Computed values

formula & symmetry & case & method & remark & result & experiment \\
\hline
Pb2Cd2SnSe5 & C2/m & - & MACE-MPA-0 (machine-learned potential) & - & formation energy from the elements -0.50 eV atom⁻¹ & - \\
KSbF6 & R-3 & on the lattice of KUF6 & HSE06 & - & wavenumber of the lowest-lying optical phonon at the Brillouin zone centre (negative if imaginary) 13.63 cm⁻¹ & - \\
Mn$_3$Co$_4$Ga & I4/mmm, No. 139 & - & MACE-MPA-0 (machine-learned potential) & - & isotropic shear modulus μ (Hill approximation) 100.8 GPa; Hill Young's modulus E$_H$ 255.2 GPa; maximum phonon frequency at Γ (simulation cell) 290.1 cm⁻¹; total energy with respect to the P4/mmm-ordered phase 14.43 meV/atom; isotropic Poisson ratio (VRH) 0.266; polycrystalline longitudinal sound velocity 6.226 km s⁻¹ & - \\
WSnSe$_4$ & Cm, No. 8 & - & vdW-DF3-opt2 & - & mean density of states in a window of roughly ±0.2 eV centred on E$_F$ 0.395 states/eV per atom & - \\
C$_3$H$_5$N$_9$ & P$\bar{1}$, No. 2 & pressure: 4.5 GPa & HSE06+D3(BJ) & - & computed band gap 4.29 eV & - \\
Hg$_2$SSe & Pmmn, No. 59 & in the unit cell of Cd$_2$SSe & r²SCAN & - & nearest-neighbor distance averaged over all atoms 2.744 Å; average of the 6 shortest interatomic distances from the Hg site 2.789 Å & - \\
CdSnBi$_2$ & Fm$\bar{3}$m, No. 225 & - & HSE06 & - & computed band gap 0.00 eV & - \\
Sc$_3$InAl$_2$N$_6$ & Amm2, No. 38 & [010] axis strained uniaxially by -2.4% & HSE06 & - & computed minimum direct band gap 1.885 eV; strain energy per atom 6.238 meV/atom; longitudinal stress in uniaxial tension (+) or compression (−) -7.947 GPa & - \\
Sr2Rh4NiP3 & P-4m2 & +2% biaxial strain in the (100) plane & HSE06 & - & mean density of states in a window of roughly ±0.2 eV centred on E$_F$ 0.318 states/eV per atom; spin polarization near the Fermi level -2.52 %; maximum spin magnetic moment on a single atom 0.896 μB & - \\
CsLuCdSe$_3$ & Cmcm, No. 63 & in the unit cell of CsLuCdTe$_3$ & r²SCAN & - & nearest-neighbor distance averaged over all atoms 2.912 Å; avg. 1NN shell distance (Se site) 2.859 Å & - \\
C2H8Cl2N4Te2Zn & P-1 & - & mBJ & doubtful & conduction-band effective mass 7.94 m0 & - \\
Ba$_2$PbGeO$_6$ & P4/mmm, No. 123 & - & r²SCAN & - & formation energy from the elements -2.14 eV atom⁻¹ & - \\
Ta2MnPd9 & I4/mmm & +2.4% uniaxial strain along [100], other dimensions held & r²SCAN & not the ground state & total magnetic moment per atom 0.42 Bohr magnetons per atom & - \\
Magnéli phase V$_9$O$_{17}$ & - & ε$_{biax}$ = -0.75% in the (001) plane & r²SCAN & - & cell parameter a 5.366 Å; unit-cell parameter b 6.941 Å; c 14.60 Å; calculated density 4.765 g/cm3; (001) out-of-plane strain 0.608 % & V9O17 (P-1): a = 5.422, b = 7.014, c = 14.525 Å (single crystal, single-crystal X-ray diffraction, on the paper's own axes) \\
K$_2$SiH$_6$ & Fm$\bar{3}$m, No. 225 & - & BLYP & - & formation energy from the elements -0.18 eV atom⁻¹ & - \\
Ca$_2$CuF$_8$ & C2/m, No. 12 & ε$_{biax}$ = +3% in the (010) plane & r²SCAN & - & atomic volume 13.5 Å³/atom & - \\
2H-WS2 & P63/mmc & +1.2% shear strain between [11-20] and [1-100] & rev-vdW-DF2 & - & directional harmonic mean hole mass ⟨1/m$_h$*⟩⁻¹ 0.710 m0 & WS2 (single-layer 2H, P63/mmc): hole mass 0.45 m_e (monolayer, doped, 85 K, ARPES) \\
FrNa$_2$LiCu$_2$P$_2$ & C2/m, No. 12 & pressure: 2 GPa & HSE06 & - & computed minimum direct band gap 1.115 eV; median energy of optical transitions 3.915 eV & - \\
TaRuNiSi$_3$ & R3m, No. 160 & - & PBEsol & - & mean density of states in a window of roughly ±0.2 eV centred on E$_F$ 0.390 states/eV per atom & - \\
Ru$_7$Co$_3$ & P$\bar{6}$m2, No. 187 & - & LDA & doubtful & total magnetic moment per atom 0.26 Bohr magnetons per atom & - \\
LaSc$_3$O$_6$ & Imm2, No. 44 & ε$_{biax}$ = +0.5% in the (010) plane & SevenNet-0+D3(BJ) (machine-learned potential) & - & strain energy per atom 0.626 meV/atom; average of the two in-plane principal stresses (tension taken as positive) 1.592 GPa & - \\
Y4Ag3Zn & P4/mmm & - & LDA & - & mean density of states in a window of roughly ±0.2 eV centred on E$_F$ 0.735 states/eV per atom & - \\
Be$_2$HgSSe$_2$ & Cmc2$_1$, No. 36 & - & PBEsol & - & atomic volume 19.1 Å³/atom & - \\
Na$_3$AlF$_6$ & I4/mmm, No. 139 & - & evGW0@PBEsol & - & computed minimum direct band gap 10.18 eV & - \\
PdPtCoTe6 & P312 & - & PBEsol+DMFT & - & max. long-lived d moment (PM state) 0.076 μB; maximum equal-time d-shell moment 1.313 μB; quasiparticle mass renormalization 1.061 & - \\
SrVI$_4$ & P2/m, No. 10 & - & LDA & - & computed band gap 0.68 eV & - \\
LiMgAg$_2$Au$_3$ & C2, No. 5 & - & HSE06 & - & computed band gap 0.00 eV & - \\
BaPbTi$_2$O$_6$ & Cm, No. 8 & - & r²SCAN & - & calculated density 6.972 g/cm3; nearest-neighbor distance averaged over all atoms 2.033 Å; cell parameter a 5.725 Å; unit-cell parameter b 5.662 Å; c 7.881 Å; β (conventional cell) 90.00 degrees & - \\
matlockite-type GdOCl & - & - & HSE06 & - & total magnetic moment per atom 2.33 Bohr magnetons per atom & - \\
Y2C electride & R-3m & - & WC & - & computed band gap 0.00 eV & band gap 0 eV (metallic, no gap) \\
NiFe & Pm$\bar{3}$m, No. 221 & - & r²SCAN & - & calculated density 8.289 g/cm3; nearest-neighbor distance averaged over all atoms 2.461 Å; cell parameter a 2.842 Å; shortest Ni nearest-neighbor distance 2.461 Å & NiFe (tetrataenite, P4/mmm): density 8.275 g/cm³ (calculated from cell) \\
Pd$_2$CrTe$_4$ & C2/m, No. 12 & parallel magnetic moments & OFR2 & doubtful & total magnetic moment per atom 0.37 Bohr magnetons per atom & - \\